DFT results

Formula; Space group; Case; Method; Calculated bandgap [eV]; experiment
rock-salt BaTe; -; -; GLLB-SC; 3.09; -
orthorhombic InGaAlAs3(100) surface; Imm2; 8.3 Å thick layer; HSE06; 1.71; -
β-ZnP2; P21/c; -; HSE06@PBE; 1.46; band gap 1.6 eV (beta, monoclinic, exciton optical spectroscopy)
graphite (C); P63/mmc; isolated sheet, 5-layer; LDA; 0.00; C (P63/mmc): band gap 0.0 eV (film, 1 layer, electrical transport in field-effect transistors)
MgO; Fm-3m; (110) surface, 9.0 Å film; HSEsol; 3.44; bulk MgO (Fm-3m): band gap 7.8 eV (direct)
hexagonal La2O3(10-11) surface; -; 8.9 Å thick layer; HSE06@PBE; 2.49; bulk La2O3 (P-3m1): band gap 5.4 eV
monoclinic TaWGe2Si2(100) surface; C2/m; 16.4 Å thick layer; r2SCAN; 0.00; -
cubic Si5C3; P-43m; -; PBE0; 0.00; -